BiSb3S6 (space group P21/m), (100) surface / r2SCAN+rVV10 / ionization energy (IE) calculated with a semilocal XC functional 5.44 eV / semilocal EA 4.17 eV
alpha-YDS / DFT (r2SCAN) / mean atomic volume 11.9 A^3/atom; vs measured: volume 11.89 Å³/atom (diffraction)
CsCl-type ruthenium monosilicide (space group Pm$\bar{3}$m, no. 221), dilute V dopant / DFT (r2SCAN) / solution energy of V -0.96 eV / dissolution energy of vanadium at saturation 0.31 eV / V(cell with one V solute) − V(pristine cell) 2.1 Å^3
Lu$_4$AlN$_3$ (space group P6$_3$/mmc, no. 194) / DFT (r2SCAN) / B$_0$ 134 GPa
MnP-type rhodium monogermanide / DFT (r2SCAN) / shear elastic modulus 64 GPa / elastic modulus 170 GPa
ScTaC(0001) slab (space group P$\bar{3}$m1, no. 164), slab: large / DFT (r2SCAN) / r²SCAN adsorption energy of H -1.521 eV
Sc$_8$As$_4$Se$_3$ (space group C2/m, no. 12) / DFT (PBEsol) / total magnetic moment per atom 0.00 μB per atom
MgAuSb (space group F$\bar{4}$3m, no. 216) / DFT (r2SCAN) / ΔE for the lowest-energy site swap of two unlike atoms 1.77 eV